Simulation summary

Ti2BiNaO6 (space group C2/m), -1% equibiaxial strain in (100)
functional: r²SCAN
average electron effective mass: 1.60 m_e

TaTiBa2O6 (space group P4/mmm)
functional: GGA-PBE
E_form: -3.02 eV per atom

Ga8Se7S (space group Pm)
functional: r2SCAN+D3(BJ)
hole eff. mass (directional harmonic avg.): 0.334 m_e

ZrO2 (space group Pca21), -2.4% equibiaxial strain in (100)
functional: PET-OMat-S (machine-learned potential)
strain energy: 16.57 meV atom⁻¹
mean in-plane stress σ∥ (positive = tensile): -9.416 GPa

rock-salt GaN
functional: GFN1-xTB (tight binding)
volume: 11.0 Å^3/atom
lab value: GaN (P63mc): volume 11.52 Å³/atom (diffraction)

Cu2Te (space group F-43m)
functional: GGA-PBE
crystal density: 7.571 g/cm3
average nearest-neighbor distance ⟨dNN⟩: 2.628 angstrom
lattice parameter a: 6.068 angstrom
⟨d⟩ from the Te site to its 4 NNs: 2.628 angstrom
lab value: Cu2Te (hexagonal, P6/mmm): density 7.41 g/cm³ (calculated density)

Re2YSiC (space group Cmcm)
functional: GGA-PBEsol
volume: 15.3 Å^3/atom

LiFeF4 (space group I41/amd)
functional: mBJ
remark: not the ground state; doubtful
hole eff. mass (directional harmonic avg.): 3.362 m_e